Q: What does non-SCC DFTB (tight binding) give for low cristobalite (silicon(IV) oxide) (uniaxial strain ∥ [001]: +2%) (remark: without LO-TO splitting)?
A: The top optical phonon is 1187 cm⁻¹.
Measurements on unstrained SiO2 (P41212) find a highest zone-centre phonon of 1196 cm⁻¹ (powder, infrared spectroscopy).